PET-OMat-S (machine-learned potential) gives In3AlSb4 [Pmm2, orthorhombic] an atomic volume of 34.8 Å³/atom. GFN1-xTB (tight binding) predicts that SiGe7 [P-43m, cubic] (-0.5% isotropic strain within the (001) plane) has an atomic volume of 23.9 Å³/atom. r²SCAN predicts that CoNiTe2 [P-3m1, trigonal] has an atomic volume of 17.8 Å³/atom. PBE predicts that In2PAs [P-4m2, tetragonal] has an atomic volume of 28.2 Å³/atom. r²SCAN predicts that BaAl2TiO6 [P4/mmm] (at 1.5 GPa) has an atomic volume of 10.2 Å³/atom. PET-OMAD-S (machine-learned potential) predicts that ZrTiWSi6 [P2] (-0.75% biaxial strain in the (001) plane) has an atomic volume of 14.2 Å³/atom. PET-OMat-S (machine-learned potential) gives HfTa2NbC4 [Cmmm] an atomic volume of 11.6 Å³/atom. r2SCAN+D3(BJ) gives TiMo3S8 [P-6m2, hexagonal] (-2% isotropic strain within the (0001) plane) an atomic volume of 17.5 Å³/atom. SevenNet-0 (machine-learned potential) gives LaFeO3 [R-3c] (at 3 GPa) an atomic volume of 12.3 Å³/atom. In experiments on LaFeO3 (Pnma) at ambient pressure, the volume is 12.14 Å³/atom (275 K, diffraction). PBE gives K2NaScF6 [P4/mmm, tetragonal] (ordered P4/mmm structure with 33% unlike-atom pairs) an atomic volume of 16.4 Å³/atom. Measurements on K2NaScF6 (Fm-3m) find a volume of 15.20 Å³/atom (diffraction). PBEsol predicts that Mg3ZnTe4 [Cmmm, orthorhombic] ([001] axis strained uniaxially by +1.5%) has an atomic volume of 25.5 Å³/atom. PET-OMAD-S (machine-learned potential) gives Al2InGaS6 [R3, rhombohedral] (P = 6 GPa) an atomic volume of 17.4 Å³/atom. PBE predicts that Ti7NiSi8 [Cm, monoclinic] has an atomic volume of 14.7 Å³/atom. PBE gives chalcopyrite BeSiN2 [I-42d, tetragonal] ([001] axis strained uniaxially by +1.2%) an atomic volume of 8.5 Å³/atom. In the lab, unstrained BeSiN2 (Pna21) shows a volume of 8.36 Å³/atom (diffraction). MS2 predicts that TaN [P63mc, hexagonal] has an atomic volume of 12.8 Å³/atom. Measurements on TaN (P6/mmm) find a volume of 11.28 Å³/atom (diffraction). PET-MAD-S 1.6 (machine-learned potential) gives SnSi2Ge3 [Cc, monoclinic] (+0.75% isotropic strain within the (001) plane) an atomic volume of 23.8 Å³/atom. r²SCAN predicts that Cd2STe [P4/mmm, tetragonal] has an atomic volume of 24.4 Å³/atom. PET-OMat-S+D3(BJ) (machine-learned potential) predicts that Li4Cl3Br [C2/m, monoclinic] (-2.4% isotropic strain within the (010) plane) has an atomic volume of 16.2 Å³/atom. PET-OMat-S (machine-learned potential) predicts that Si2CO6 [C2, monoclinic] has an atomic volume of 10.7 Å³/atom. PBE gives In4Ga3As7 [R3m] (R3m order with 43% unlike pairs) an atomic volume of 27.2 Å³/atom. SevenNet-l3i5 (machine-learned potential) predicts that CuSbBr4 [P2/m, monoclinic] (P = 2 GPa) has an atomic volume of 28.1 Å³/atom. PBE predicts that PtPdNi2Si4 [Pm, monoclinic] (+1% isotropic strain within the (001) plane) has an atomic volume of 13.9 Å³/atom. PBEsol gives KInTi2O6 [I-42m] (at 4 GPa) an atomic volume of 11.1 Å³/atom. WC predicts that TiNbB4 [P6/mmm, hexagonal] has an atomic volume of 8.8 Å³/atom. MACE-MPA-0 (machine-learned potential) gives SrSnTi2O6 [P4/mmm, tetragonal] an atomic volume of 12.3 Å³/atom. AM05 predicts that Nb2W3 [Fmmm, orthorhombic] (-3% isotropic strain within the (001) plane) has an atomic volume of 15.8 Å³/atom. rSCAN gives ZrN [P63/mmc] an atomic volume of 12.5 Å³/atom. Experimentally, ZrN (Fm-3m) has a volume of 11.99 Å³/atom (diffraction). MACE-MPA-0+D3(BJ) (machine-learned potential) gives HfZr2O6 [I4/mmm] (at 6 GPa) an atomic volume of 10.8 Å³/atom. revPBE predicts that Au has an atomic volume of 18.2 Å³/atom. Experiment gives it a volume of 16.96 Å³/atom (diffraction). PBE gives GeTiO4 [Cmmm, orthorhombic] an atomic volume of 10.3 Å³/atom. PBE gives HfSi2O6 [C222, orthorhombic] (-2.4% isotropic strain within the (100) plane) an atomic volume of 17.1 Å³/atom. PBE gives SnBi [Cmce] (-0.75% uniaxial strain along [010]) an atomic volume of 30.2 Å³/atom.